DFT results

FeF3 [I41/amd], Mn substituting for Fe, 1 in 8
functional: r2SCAN
substitution energy E_sub: -0.82 eV

LaPdGa4 [Cmcm], (110) surface, 12.5 Å film
functional: PBEsol
remark: doubtful
near-Fermi-level density of states (DOS, window half-width ≈ 0.2 eV): 0.390 states/eV per atom

NaHS [R3m], (11-20) surface, 11.1 Å film
functional: PBEsol
γ_surf: 0.27 J/m2

Ta2Ti6Si5Ge3 [Pm], tantalum-site niobium (Nb_Ta) (next to 3 Ge, 5 Si, 2 Ta and 2 Ti), 1 in 4
functional: r2SCAN
near-Fermi-level density of states (DOS, window half-width ≈ 0.4 eV): 0.545 states/eV per atom

ordered Cd0.25Zn0.75O(100) surface [I-42m], 11.7 Å film
functional: PBEsol
conduction band minimum below the vacuum level: 6.10 eV

Zn2Hg2SeTe2S [P1]
functional: SevenNet-l3i5+D3(BJ) (machine-learned potential)
ΔH_f: -0.32 eV atom⁻¹

calcium hexafluorotitanate(110) surface [Fm-3m], 11.6 Å film
functional: SCAN
conduction band minimum below the vacuum level: 4.91 eV

CrRhPt14 [P4/mmm], neutral platinum vacancy (V_Pt) (site 3 of 5), 32-atom cell
functional: PBEsol
near-Fermi-level density of states (DOS, window half-width ≈ 0.4 eV): 1.389 states/eV per atom
spin polarization ratio near the Fermi energy: 13.04 %
largest local magnetic moment (spin contribution): 2.549 Bohr magnetons

MoPt2Ag [P4/mmm]
functional: PET-MAD-S 1.6 (machine-learned potential)
softest optical mode frequency at q = 0 (negative if unstable): 93.02 1/cm

Ba2ZrTiO6 [P4mm], zirconium-site bismuth (Bi_Zr), 1 in 4
functional: rMS-RPBEl
remark: doubtful
total spin moment m_s of the cell: 0.954 Bohr magnetons

SrY2F8 [C2], (001) surface, 15.4 Å film
functional: HSE12
conduction band minimum below the vacuum level: 0.96 eV

Ti2Ta4Nb(010) surface [P-1], 18.3 Å film
functional: vdW-DF3-opt2
theoretical VBM–CBM gap: 0.00 eV

MgYAu2(10-10) surface [P63/mmc], 4.0 Å film
functional: r2SCAN
near-Fermi-level density of states (DOS, window half-width ≈ 0.2 eV): 0.659 states/eV per atom

ULa2O6(11-20) surface [P-3m1], 5.9 Å film
functional: BLYP
conduction band minimum below the vacuum level: 3.74 eV

BaLa4(101) surface [I4/mmm], 3.7 Å film
functional: PBEsol
work function φ: 2.92 eV

Mo5S7SeTe2 [Cm]
functional: HSE06+D3(BJ)
theoretical smallest direct gap: 1.858 eV
harmonic mean of the directional hole effective masses: 0.873 m_e

Sr2Au3Al6 [P31m]
functional: r2SCAN+rVV10
near-Fermi-level density of states (DOS, window half-width ≈ 0.4 eV): 0.390 states/eV per atom

Ir3Rh3Co10 [C2]
functional: PBEsol
near-Fermi-level density of states (DOS, window half-width ≈ 0.4 eV): 1.499 states/eV per atom
spin polarization ratio near the Fermi energy: -12.38 %
largest local magnetic moment (spin contribution): 1.401 Bohr magnetons
formation energy referenced to the I-4m2 phases of Rh3Co5 and Ir3Co5: -1.357 meV/atom

HfTa2Nb2 [R-3m]
functional: PET-MAD-S 1.6 (machine-learned potential)
softest optical mode frequency at q = 0 (negative if unstable): 91.48 1/cm

VW7 [P4/mmm]
functional: r2SCAN
near-Fermi-level density of states (DOS, window half-width ≈ 0.4 eV): 0.386 states/eV per atom

In7P5As2 [I-4m2], indium-site germanium (Ge_In) (site 2 of 4), 1 in 14
functional: HSE06
theoretical maximum gap around the Fermi energy: 0.693 eV
theoretical energy of the lowest unoccupied state relative to the highest occupied state: 0.000 eV

FrRbSb3 [Fmmm], neutral rubidium-on-francium antisite defect (Rb_Fr), 30-atom cell, from the pure elements
functional: r2SCAN+D4+SOC
formation energy: 0.09 eV

CoC4N2H4Cl2 [Cmmm]
functional: r2SCAN+rVV10
average volume per atom: 11.3 Å³/atom
expt.: volume 11.60 Å³/atom (180 K, diffraction)

HfPt2Cu(100) surface [I4/mmm], 7.9 Å film
functional: HSE06
near-Fermi-level density of states (DOS, window half-width ≈ 0.2 eV): 0.678 states/eV per atom

ScHfSn(100) surface [P4/nmm], 12.5 Å film
functional: HISS
near-Fermi-level density of states (DOS, window half-width ≈ 0.2 eV): 0.642 states/eV per atom

AgHg2InS4 [Cm], mercury-site antimony (Sb_Hg) (site 1 of 2), 1 in 8
functional: LDA
remark: doubtful: it includes the strain energy of another functional's geometry
substitution energy E_sub: 1.02 eV

V2IrC [P63/mmc], (11-20) surface, 4.2 Å film
functional: r2SCAN
γ_surf: 3.27 J/m2

Cs5HBr4(001) surface [I4/mmm], 17.6 Å film
functional: PBEsol
γ_surf: 0.09 J/m2

orthorhombic strontium stannate(001) surface [Pnma], 11.4 Å film
functional: HSE12s
remark: doubtful: it includes the strain energy of another functional's geometry
γ_surf: 1.37 J/m2

TaVGe [Pnma], (010) surface, 6.8 Å film
functional: MGGAC
work function φ: 4.36 eV

Na3AgAl2B2S8 [C2]
functional: MACE-MPA-0 (machine-learned potential)
bulk modulus B: 52 GPa

rhodium tribromide, bromine-site sulfur (S_Br) in a sheet, 1 in 24
functional: HSE06
theoretical maximum gap around the Fermi energy: 1.940 eV
theoretical energy of the lowest unoccupied state relative to the highest occupied state: 1.940 eV
total spin moment m_s of the cell: 1 Bohr magnetons
largest local magnetic moment (spin contribution): 0.502 Bohr magnetons